Computed values

- ordered Sn0.25Si0.75 (P-6m2), uniaxial strain ε = +1% along [0001]: mBEEF cell volume per atom 23 Å^3/atom
- Ga6Sb5N (P31m): HSE mean density of states in a window of roughly ±0.4 eV centred on E_F 0.041 states/eV per atom
- Cd2YPO6 (R-3): DFT-LDA cell volume per atom 11 Å^3/atom
- SnSTe (P63mc), uniaxial strain ε = -1% along [1-100]: r2SCAN+rVV10 calculated VBM–CBM gap 0.0 eV
- ordered Ge0.875Si0.125 (Cm): HSE calculated minimum direct energy gap 0.874 eV
- BaCa3CdTe5 (Cm): AM05 m_e* 0.67 m_e
- Zr2CSi (Pmn21): GGA-PBEsol (remark: without LO-TO splitting) highest-frequency Γ mode without LO–TO splitting 499 cm^-1
- L12 TiIr3 (Pm-3m), +1% biaxial strain in the (001) plane: SevenNet-0 (machine-learned potential) cell volume per atom 15 Å^3/atom [experiment: unstrained TiIr3 (Pm-3m): volume = 14.21 Å³/atom (diffraction)]
- InSiCN (P3m1): GGA-PBEsol ΔE_f -0.1 eV per atom
- CuAu (P6/mmm): GGA-PBEsol ΔE_f 0.1 eV per atom [experiment: CuAu (P4/mmm): formation enthalpy = -17.99 kJ/mol (320 K, liquid tin solution calorimetry)]
- HfNi4Cu (F-43m): r²SCAN mean density of states in a window of roughly ±0.2 eV centred on E_F 0.581 states/eV per atom, intraband plasma frequency ω_p (isotropic average) 3.905 eV, orientationally averaged ρλ figure of merit 11.67 10⁻¹⁶ Ω m²
- GaAl3N3As (P3m1), (0001) plane strained biaxially by -2.4%: r²SCAN (remark: doubtful: the k-mesh, or the interpolation on it, may be too coarse; without LO-TO splitting) highest-frequency Γ mode without LO–TO splitting 730 cm^-1
- ordered TiPtS1.5Se2.5 (Pm): SCAN+rVV10 calculated VBM–CBM gap 0.0 eV
- Cd2GeO4 (C2/m): GGA-PBEsol (remark: doubtful: two programs disagree under PBEsol; without LO-TO splitting) highest-frequency Γ mode without LO–TO splitting 669 cm^-1
- TiIr (Cmmm): HSE calculated VBM–CBM gap 0.0 eV [experiment: TiIr (phase not stated): band gap = 0 eV (a metal, no gap)]
- K2CaSnGeS4 (Cm): DFT-LDA (remark: doubtful: it includes the strain energy of another functional's geometry) ΔE_f -1.2 eV per atom